| Compound | Symmetry | System | lab value | Functional | Remark | Result |
|---|---|---|---|---|---|---|
| layered hexagonal (held flat) GaN with Zn on 8.33% of the cation sites and Zr on 8.33% of the cation sites | - | clamped to the wurtzite phase's (0001) plane at -2% biaxial strain, one quasi-random Ga40Zn4Zr4N48 cell | - | DFT (LDA) | not checked against measurements | cell parameter a 3.133 Å; c lattice parameter 5.226 Å |
| anatase cell of 16 TiO2 units with 1 La and 1 V occupying Ti positions | - | lowest arrangement found, stress-free, space group P1, the ideal anatase cell's axes a ≤ b | - | DFT (LDA) | not checked against measurements | lattice parameter along the a axis 3.739 Å; lattice parameter b 3.746 Å; unit cell parameter c 9.821 Å; V_cell/Z 34.39 Å^3; maximum absolute deviation of the lattice angles α, β, γ from 90° 0.6 deg |
| cubic zinc-blende AlN with 37.5% of the cations substituted by Mg and 12.5% by Mo | - | stress-free, one quasi-random Al24Mg18Mo6N48 cell | - | DFT-r2SCAN | not checked against measurements | cell parameter a 4.545 Å |
| cubic zinc-blende Al0.75Sc0.25N with 8.33% of the cations substituted by Zn and 8.33% by Ti | - | stress-free, one quasi-random Al28Sc12Ti4Zn4N48 cell | - | DFT-r2SCAN | not checked against measurements | cell parameter a 4.532 Å |
| Pca2₁ HfO2 with Ca on 6.25% and W on 6.25% of the cation sites | - | stress-free, one quasi-random Hf28Ca2W2O64 cell | - | DFT (LDA) | not checked against measurements | cell parameter a 5.183 Å; lattice constant b 4.986 Å; c lattice parameter 5.009 Å |
| Bi/Sc co-doped BaTiO3 perovskite (1 Bi replacing Ba and 1 Sc replacing Ti per 8 f.u.) | - | one quasi-random cell, stress-free, space group R3m, pseudocubic axes a ≤ b ≤ c | - | DFT (LDA) | not checked against measurements | lattice parameter along the a axis 3.965 Å; lattice parameter b 3.965 Å; unit cell parameter c 3.965 Å; V_cell/Z 62.31 Å^3; average cation–anion–cation bond angle between linked octahedra 172.0 deg; maximum absolute deviation of the lattice angles α, β, γ from 90° 0.2 deg |
| Ruddlesden-Popper phase Sr5Sn4O13 | - | stress-free, space group Cmc21, the ideal Ruddlesden-Popper cell's axes a ≤ b | - | r2SCAN+rVV10 | - | lattice parameter along the a axis 4.043 Å; lattice parameter b 4.043 Å; unit cell parameter c 36.800 Å; V_cell/Z 300.79 Å^3 |
| rutile TiO2 with 2 Al for Ti and 1 O vacancy in 8 formula units | - | lowest arrangement found, (110) film strained 50% of the way to the lattice of SnO2, space group Cm, the ideal rutile cell's axes a ≤ b | - | DFT (LDA) | not checked against measurements; the film keeps a shear from its dopants' order | lattice parameter along the a axis 4.505 Å; lattice parameter b 4.505 Å; unit cell parameter c 3.060 Å |
| GdScO3 crystallized in a perovskite lattice | - | (111) film at -2% biaxial strain, space group P21/c, pseudocubic axes a ≤ b ≤ c | - | r2SCAN+rVV10 | not checked against measurements | lattice parameter along the a axis 3.876 Å; lattice parameter b 3.957 Å; unit cell parameter c 3.957 Å; V_cell/Z 60.60 Å^3; average cation–anion–cation bond angle between linked octahedra 141.3 deg; maximum absolute deviation of the lattice angles α, β, γ from 90° 2.5 deg |
| ZnO, layered hexagonal, buckling suppressed by constraint, Ga dopant on 8.33% and compensating V_cation on 4.17% of cation sites | - | stress-free, one quasi-random Zn42Ga4O48 cell | - | DFT-PBEsol | - | cell parameter a 3.409 Å; c lattice parameter 4.458 Å |
| perovskite SrZrO3 with 2 Ga substituting for Zr and 1 O vacancy per 8 formula units | - | lowest arrangement found, stress-free, space group Amm2, pseudocubic axes a ≤ b ≤ c | - | r2SCAN+rVV10 | not checked against measurements | lattice parameter along the a axis 4.044 Å; lattice parameter b 4.044 Å; unit cell parameter c 4.055 Å; V_cell/Z 66.33 Å^3; average cation–anion–cation bond angle between linked octahedra 159.3 deg; maximum absolute deviation of the lattice angles α, β, γ from 90° 0.1 deg |
| magnesium and vanadium co-doped AlN, hexagonal BN-like polymorph with planarity enforced, 8.33% and 4.17% of cation sites respectively | - | stress-free, one quasi-random Al42Mg4V2N48 cell | - | DFT-r2SCAN | not checked against measurements | cell parameter a 3.315 Å; c lattice parameter 4.163 Å |
| zinc and titanium co-doped AlN, hexagonal BN-like polymorph with planarity enforced, 16.7% and 16.7% of cation sites respectively | - | clamped to the wurtzite phase's (0001) plane at +2% biaxial strain, one quasi-random Al32Zn8Ti8N48 cell | - | r2SCAN+rVV10 | not checked against measurements | cell parameter a 3.227 Å; c lattice parameter 4.404 Å |
| La/Al co-doped BaTiO3 perovskite (4 La replacing Ba and 4 Al replacing Ti per 8 f.u.) | - | one quasi-random cell, stress-free, space group Cc, pseudocubic axes a ≤ b ≤ c | - | DFT (LDA) | not checked against measurements | lattice parameter along the a axis 3.846 Å; lattice parameter b 3.846 Å; unit cell parameter c 3.854 Å; V_cell/Z 57.02 Å^3; average cation–anion–cation bond angle between linked octahedra 175.1 deg |
| In-doped layered hexagonal GaN (16.7% of cation sites, layers held flat) | - | clamped to the wurtzite phase's (0001) plane at -3% biaxial strain, one quasi-random Ga40In8N48 cell | - | DFT (LDA) | not checked against measurements | cell parameter a 3.114 Å; c lattice parameter 5.937 Å |
| rock salt GaN with Mg on 37.5% of the cation sites and W on 12.5% of the cation sites | - | stress-free, one quasi-random Ga24Mg18W6N48 cell | - | DFT (LDA) | not checked against measurements | cell parameter a 4.259 Å |
| lithium and vanadium co-doped AlN, hexagonal BN-like polymorph with planarity enforced, 12.5% and 12.5% of cation sites respectively | - | stress-free, one quasi-random Al36Li6V6N48 cell | - | DFT (LDA) | not checked against measurements | cell parameter a 3.289 Å; c lattice parameter 4.117 Å |
| Zn-doped layered hexagonal BeO (25% of cation sites, layers held flat) | - | stress-free, one quasi-random Be36Zn12O48 cell | - | DFT (LDA) | not checked against measurements | cell parameter a 2.837 Å; c lattice parameter 4.773 Å |
| N,H-codoped polar orthorhombic HfO2 (Pca2_1) with N on 1.56% and H on 1.56% of the anion sites | - | stress-free, Hf32O62NH cell | - | DFT-HSE06 | not checked against measurements | cell parameter a 5.241 Å; lattice constant b 5.034 Å; c lattice parameter 5.067 Å |
| Ni2AuSn4 | R-3m, #166 | - | a = 4.226 Å (diffraction) | DFT-PBEsol | - | unit-cell edge length a 4.218 Å; unit-cell parameter c 26.4773 Å |
| KNbO3 crystallized in a perovskite lattice | - | (111) film at 0% biaxial strain, space group Cm, pseudocubic axes a ≤ b ≤ c | - | r2SCAN+rVV10 | not checked against measurements; functionals give different space groups | lattice parameter along the a axis 3.998 Å; lattice parameter b 4.011 Å; unit cell parameter c 4.011 Å; V_cell/Z 64.31 Å^3; average cation–anion–cation bond angle between linked octahedra 171.6 deg; maximum absolute deviation of the lattice angles α, β, γ from 90° 0.1 deg |